crystal, space group, case, lab value, theory, remark, result
monoclinic ordered Mg₀.₅Hg₀.₅Te₅, C2/m, P = 4 GPa, -, GGA-PBEsol, -, longest distance from Mg to its first shell of neighbours 2.889 Å; change in volume -10.64 %
cassiterite (stannic oxide), -, [001] axis strained uniaxially by +3%, -, MS2, -, "hole mass (harmonic mean over directions) 1.406 m_e; energy relative to the unstrained cell 10.15 meV/atom; uniaxial stress, positive in tension 8.892 GPa"
rhombohedral ordered Ta₀.₅Nb₀.₅C, R-3m, -, -, DFT-LDA, -, density of states within about 0.2 eV of the Fermi level 0.328 states/eV per atom; mean Fermi velocity 7.584 10⁵ m/s
monoclinic Pb₂AsPS₆, C2/m, -, -, rSCAN, doubtful: it includes the strain energy of another functional's geometry, formation energy -0.1 eV/atom
cubic MnPd₂Cu, Fm-3m, -, -, MS2, doubtful: it includes the strain energy of another functional's geometry, formation energy -0.3 eV/atom
monoclinic ordered Sn₀.₅Si₀.₅O₂, P2, -, -, GGA-PBE, -, volume 15 Å³/atom
hexagonal ZrNiCu, P-62m, [1-100] axis strained uniaxially by +1.5%, -, GGA-PBEsol, doubtful, "uniaxial stress, positive in tension 1.524 GPa"
rhombohedral K₃NaFeCl₆, R-3m, -, -, GGA-PBEsol, -, net magnetic moment 0.4 μB/atom
WMoS₂Se₂, -, "two-dimensional (2D) nanosheet, in-plane strain: +2.25%, biaxial", -, GGA-PBE, -, calculated band gap 1.2 eV
Fe3CoPtNi, P3m1, -, -, GGA-PBE, doubtful: it includes the strain energy of another functional's geometry, formation energy 0.0 eV/atom
trigonal zirconium diselenide, P-3m1, cell parameters taken from PtSe₂, -, r2SCAN+rVV10, doubtful: it relaxed to a cell whose proportions differ from the given one's by over 8%, lowest optical phonon at the zone centre (negative if imaginary) 164.9 cm⁻¹
cubic Y₃SiN₄Br, P-43m, -, -, GGA-PBE, -, lattice constant a 5.246 Å; density 4.953 g/cm³; mean distance to the nearest neighbour 2.126 Å; shortest distance from Br to its first shell of neighbours 2.623 Å; longest distance from Br to its first shell of neighbours 2.715 Å
MoP, P-6m2, -0.8% uniaxial strain along [0001], unstrained MoP (P-6m2): volume = 14.35 Å³/atom (diffraction), GGA-PBE, -, volume 15 Å³/atom
orthorhombic Nb₃MoSe₈, Pmm2, -3% (010) biaxial strain, -, rev-vdW-DF2, -, "mean in-plane stress, positive in tension -5.635 GPa"
tetragonal La₂ScAlO₆, P4/mmm, -, -, PET-OMat-S (machine-learned potential), without LO-TO splitting, highest zone-center phonon frequency 726 cm-1
trigonal In₄TeSeS₂, P3m1, "P3m1 ordering, 25% unlike pairs", -, HSE06@PBE, -, calculated band gap 0.7 eV